Al4Sr(100) slab (I4/mmm), 8.8 Å thick film | LDA | calculated electronic band gap 0.00 eV
CaSb2 (Cmcm) | r2SCAN | calculated electronic band gap 0.00 eV; vs measured: CaSb2 (P21/m): band gap 0 eV (a metal, no gap)
SiO2 (Pna21) | HSE06@PBE | calculated electronic band gap 7.51 eV; vs measured: SiO2 (phase not stated): band gap 8.8 eV (approximate value)
AlInPSb(11-20) slab (R3m), 6.4 Å thick film | revPBE | calculated electronic band gap 0.22 eV
PbSbAsO6 (P312) | PBE | calculated electronic band gap 1.96 eV
NbOI2 (C2), nanosheet, 2-layer | HSE06@PBE | calculated electronic band gap 1.68 eV; vs measured: NbOI2 (C2): optical gap 1.74 eV (nanostructure, 100 nm, optical absorption)
ZrMgLi2O4(100) slab (I-4m2), 6.3 Å thick film | r2SCAN | calculated electronic band gap 3.44 eV
BiPO4(100) slab (Cmcm), 10.5 Å thick film | LDA | calculated electronic band gap 2.99 eV; vs measured: bulk BiPO4 (P21/c): band gap 3.92 eV (powder, diffuse reflectance)
Si2N2O (Cmc21) | PBE+D3(BJ) | calculated electronic band gap 5.04 eV
Mn2AlB2 MAB phase (Cmmm), (100) surface, 7.2 Å film | PBEsol | calculated electronic band gap 0.00 eV; vs measured: bulk Mn2AlB2 (Cmmm): band gap 0 eV (metallic, no gap)
AlSb(110) slab, 10.9 Å thick film | PBEsol+D3 | calculated electronic band gap 0.40 eV; vs measured: bulk AlSb (F-43m): band gap 1.6 eV (300 K)
InN(10-10) slab, 6.1 Å thick film | LDA | calculated electronic band gap 0.61 eV; vs measured: bulk InN (P63mc): band gap 0.7 eV (300 K, direct)
ZnO | HSE06@PBE | calculated electronic band gap 2.58 eV; vs measured: band gap 3.3 eV (298 K)
wurtzite InP(10-10) slab, 3.6 Å thick film | PBE+D3(BJ) | calculated electronic band gap 1.86 eV; vs measured: InP (P63mc): band gap 1.42 eV (nanostructure, 300 K, photoluminescence)
Mg3SSe2 (P3m1) | HSE06@PBE | calculated electronic band gap 3.50 eV
B2NP(11-20) slab (R3m), 8.7 Å thick film | LAK | calculated electronic band gap 0.78 eV
AlIn4P4Sb(100) slab (I-4), 18.7 Å thick film | PBE0@PBE | calculated electronic band gap 2.23 eV
BiSbSe3 (R3m), nanosheet, 1-layer slab | PBE+D3(BJ) | calculated electronic band gap 0.72 eV
ordered Ta0.5Nb0.5C (C2/m) | RPBE | calculated electronic band gap 0.00 eV
Sb2SSeTe (R3m), nanosheet, 1-layer slab | r2SCAN+D3(BJ) | calculated electronic band gap 1.16 eV
C49-TiSi2(001) slab, 8.9 Å thick film | LDA | calculated electronic band gap 0.00 eV; vs measured: bulk TiSi2 (C49, Cmcm): band gap 0 eV (metallic, no gap)
SnTiSi2O8 (P3) | PBE | calculated electronic band gap 3.43 eV
CaC2-II | revTPSS | calculated electronic band gap 2.11 eV
B2 CoBe | PBE | calculated electronic band gap 0.00 eV